DFT results

thortveitite (Sc2Si2O7) in C2/m, -3% biaxial strain in the (001) plane | rigid-ion Morse (force field) | average volume per atom 11.3 Å^3/atom; vs expt.: unstrained Sc2Si2O7 (C2/m): volume = 11.47 Å³/atom (diffraction)
yttrium platinum tin phosphide YPt2SnP in P4/nmm | r2SCAN meta-GGA | average volume per atom 19.5 Å^3/atom
ordered Cd0.25Hg0.25Zn0.5Se in P3m1 | DFT (PBEsol) | average volume per atom 25.3 Å^3/atom
Al3B5N8 in P3m1 | DFT-LDA | average volume per atom 9.8 Å^3/atom
ordered MoVS3.5Te0.5 in P3m1 | PBE+D3(BJ) | average volume per atom 17.6 Å^3/atom
zirconium titanium nickel silicide ZrTi2Ni2Si3 in Pm | DFT (PBEsol) | average volume per atom 14.3 Å^3/atom
CuI (cuprous iodide) in P3m1, +2% biaxial strain in the (0001) plane | PBE+D3(BJ) | average volume per atom 26.5 Å^3/atom; vs expt.: unstrained CuI (F-43m): volume = 27.74 Å³/atom (diffraction)
Ga2AlBN4 in Pm | SevenNet-l3i5 (machine-learned potential) | average volume per atom 9.9 Å^3/atom
beta-disodium disulfide in P6_3/mmc, at 4 GPa | optB88-vdW | average volume per atom 20.0 Å^3/atom; vs expt.: NaS (R-3m) at ambient pressure: volume = 26.23 Å³/atom (diffraction)
Mn-Fe-Co-Ni compound MnFeCoNi9 in P4mm | DFT (PBEsol) | average volume per atom 10.6 Å^3/atom
Ag2CdTiO4 in P-3m1 | MACE-MPA-0 (machine-learned potential) | average volume per atom 14.0 Å^3/atom
magnesium scandium platinum silicide MgScPtSi in P6_3mc | DFT (PBEsol) | average volume per atom 17.3 Å^3/atom
Ti-Cd compound TiCd in P4/nmm | r2SCAN meta-GGA | average volume per atom 18.8 Å^3/atom; vs expt.: volume = 18.88 Å³/atom (diffraction)
K2PO3F (dipotassium monofluorophosphate) in Pnma, +1.2% uniaxial strain along [100] | DFT (PBEsol) | average volume per atom 16.3 Å^3/atom; vs expt.: unstrained K2PO3F (Pnma): volume = 16.29 Å³/atom (diffraction)
D022 TiAl3 in I4/mmm | PET-MAD-S 1.6 (machine-learned potential) | average volume per atom 15.6 Å^3/atom
cesium indium sulfide CsInS2 in I4/mcm | DFT (PBEsol) | average volume per atom 29.2 Å^3/atom